compound, symmetry, case, functional, remark, result, lab value
InMnI3, C2/m, -, DFT (PBEsol), -, largest local spin magnetic moment μ_spin 4.181 μ_B, -
Ba2CuOsO6, I4/m, -1.5% biaxial strain in the (001) plane, hybrid DFT (HSE06), "doubtful: the run may have ended in a false, metastable or unconverged electronic or spin state", largest local spin magnetic moment μ_spin 1.379 μ_B, -
NiAg2Mn2O6, R3, -, PBEsol+SOC, -, largest local spin magnetic moment μ_spin 2.677 μ_B; maximum absolute local orbital moment 0.121 μ_B, -
copper(II) tantalate, No. 113, -, PBEsol+SOC, -, largest local spin magnetic moment μ_spin 0.622 μ_B; maximum absolute local orbital moment 0.102 μ_B, -
ScInGaCrO6, No. 146, -, mBEEF, -, largest local spin magnetic moment μ_spin 2.912 μ_B, -
ZnCoTe2, P-4m2, -, vdW-DF2, -, largest local spin magnetic moment μ_spin 1.977 μ_B, -
C4H12Cl2CoN20, No. 104, -, TASK, -, largest local spin magnetic moment μ_spin 0.983 μ_B, -
VSn3S6Se2, No. 5, -, hybrid DFT (HSE06), -, largest local spin magnetic moment μ_spin 1.121 μ_B, -
FeS6F2, No. 2, "spin-polarized, FM", LDA+U, -, largest local spin magnetic moment μ_spin 3.581 μ_B, -
Cs2FeBrF6, No. 139, "AFM, alternating (001) planes", DFT (r2SCAN), -, largest local spin magnetic moment μ_spin 4.217 μ_B; energy difference E − E(FM start) -0.28 meV per Fe atom, -
Na2AuCoO4, No. 6, P = 2 GPa, hybrid DFT (HSE06), -, largest local spin magnetic moment μ_spin 1.779 μ_B, -
manganese disulfide, No. 42, -, HSE06+D3(BJ), -, largest local spin magnetic moment μ_spin 3.712 μ_B, "MnS2 (pyrite, Pa-3): ordered moment = 5 μB (for Mn)"
cuprous ferrite, No. 194, all spins aligned parallel, DFT (PBEsol), -, largest local spin magnetic moment μ_spin 1.006 μ_B; DOS within ~0.4 eV of E_F 0.619 states/eV per atom; spin polarisation near the Fermi level -87.62 %, "CuFeO2 (R-3m): ordered moment = 4.4 μB (for Fe, by neutron diffraction)"
NbCoSe2, P-4m2, -, HSEsol, -, largest local spin magnetic moment μ_spin 1.800 μ_B, -
CrCdO6I, No. 163, "AFM, alternating (0001) planes", DFT (PBEsol), "doubtful: differences from other cells or methods may come from unequal k-meshes, smearings or other settings", largest local spin magnetic moment μ_spin 2.137 μ_B, -
PtCuF4, No. 12, keeping the PtAgF4 lattice, WC, doubtful: the smearing may have much effect on the result, largest local spin magnetic moment μ_spin 0.000 μ_B, -